Calculated properties

Task: estimate the DFT-PBE result for orthorhombic ordered Hf0.25Zr0.75O2 (#47) (at a pressure of 6 GPa).
Answer: volume per atom 10.8 Å³/atom

Q: What does DFT-PBEsol give for hexagonal Cu5Gd?
A: The volume per atom is 14.4 Å³/atom.
Experiment gives it a volume of 14.96 Å³/atom (diffraction).

Q: What does DFT-PBEsol give for orthorhombic NbZr2HfO8 (#25) (ε_biax = +1% in the (001) plane)?
A: The volume per atom is 11.0 Å³/atom.

Task: estimate the MACE-MPA-0 (machine-learned potential) result for CsCl-type WTa.
Answer: volume per atom 17.1 Å³/atom

Q: What does DFT-PBEsol give for rhombohedral PtIr (#166)?
A: The volume per atom is 14.5 Å³/atom.

Task: estimate the DFT-PBEsol result for trigonal NiCo8Mo (#156).
Answer: volume per atom 10.9 Å³/atom

Q: What does GFN1-xTB (tight binding) give for trigonal ordered GaP0.5As0.5 (#156)?
A: The volume per atom is 23.2 Å³/atom.

Task: estimate the PET-MAD-S 1.6 (machine-learned potential) result for CsRbZrF6 (P3m1).
Answer: volume per atom 18.5 Å³/atom

Q: What does PET-OMat-S (machine-learned potential) give for monoclinic Al3PAsSb (#8)?
A: The volume per atom is 24.7 Å³/atom.

Q: What does PET-OMat-S+D3(BJ) (machine-learned potential) give for hexagonal AlBNP (#187) (+3% axial strain in the [11-20] direction)?
A: The volume per atom is 14.3 Å³/atom.

Task: estimate the DFT-r2SCAN result for fluorite-type lutetium dihydride (ε_biax = +1.5% in the (110) plane).
Answer: volume per atom 10.6 Å³/atom
Experimentally, unstrained LuH2 (Fm-3m) has a volume of 10.62 Å³/atom (diffraction).

Task: estimate the rev-vdW-DF2 result for ScBN2 (P-6m2).
Answer: volume per atom 14.1 Å³/atom

Task: estimate the DFT-r2SCAN result for NbMo (Cmmm).
Answer: volume per atom 16.7 Å³/atom

Task: estimate the DFT-PBE result for Pb2NbZrO6 (Fm-3m).
Answer: volume per atom 14.2 Å³/atom

Q: What does CHGNet 0.3.0+D3(BJ) (machine-learned potential) give for rhombohedral ordered CdS0.5Se0.5 (#160)?
A: The volume per atom is 26.9 Å³/atom.

Task: estimate the rev-vdW-DF2 result for 1T-titanium disulphide (#164).
Answer: volume per atom 18.6 Å³/atom
Experimentally, TiS2 (P-3m1) has a volume of 18.96 Å³/atom (diffraction).